First-principles data

HfVN2F2 in Pm, #6 (+2.25% shear strain between [100] and [010]) was studied in DFT-HSE06, where its magnetic moment equals 0.17 Bohr magnetons per atom.
yttrium mononitride in P63/mmc, #194 (started as wurtzite) was studied in DFT-PBEsol, where its formation enthalpy equals -1.76 eV/atom. In experiments on YN (Fm-3m), the formation enthalpy is -301 kJ/mol (298 K).
Within DFT-r2SCAN, PdCoTe2Se2 in P2/m, #10 (remark: doubtful: it includes the strain energy of another functional's geometry) is found to have a formation enthalpy of -0.27 eV/atom.
Within DFT-PBEsol, ordered GaP0.6As0.4 in R3m, #160 (+0.5% uniaxial strain along [0001]) is found to have a mean transverse strain ε_trans of -0.092 %.
Within DFT-r2SCAN, AgAu3S2 in C2/m, #12 is found to have a hole effective mass mh* harmonically averaged over directions of 1.628 mₑ.
Within WC, Co3Sn2S2 in R-3m (no spin) (remark: doubtful: it includes the strain energy of another functional's geometry) is found to have an energy relative to the ferromagnetically initialized state of 8.58 meV per Co atom.
Within MACE-MPA-0 (machine-learned potential), HfPtS2Se2 in Imm2, #44 is found to have a B0 of 39 GPa.
stannic oxide in P3221, #154 was studied in DFT (LDA), where its mean atomic volume equals 15.4 Å^3/atom. In the lab, SnO2 (P42/mnm) shows a volume of 11.91 Å³/atom (diffraction).
Within MACE-MPA-0 (machine-learned potential), NaYC2O6 in C2 is found to have a polycrystalline shear modulus in the Voigt-Reuss-Hill approximation of 20.74 GPa and an isotropic Young's modulus in the Voigt–Reuss–Hill (VRH) scheme of 54.89 GPa.
Within DFT-PBEsol, KLaNBr in R3m (-0.8% biaxial strain in the (11-20) plane) is found to have an a of 3.875 Å, a cell length c of 22.36 Å, a ρ_calc of 4.624 g/cm3, a mean NN distance of 2.742 Å, a shortest La–neighbor distance in the first coordination shell of 2.387 Å and a distance from lanthanum to the furthest atom in its first coordination sphere of 2.401 Å.
YGaAlN3 in P3m1, #156 was studied in DFT-PBEsol, where its mean atomic volume equals 13.1 Å^3/atom.
Within DFT-PBE, ScHfZr3AlN2 in P3m1, #156 is found to have a DOS(EF) of 0.569 states/eV per atom.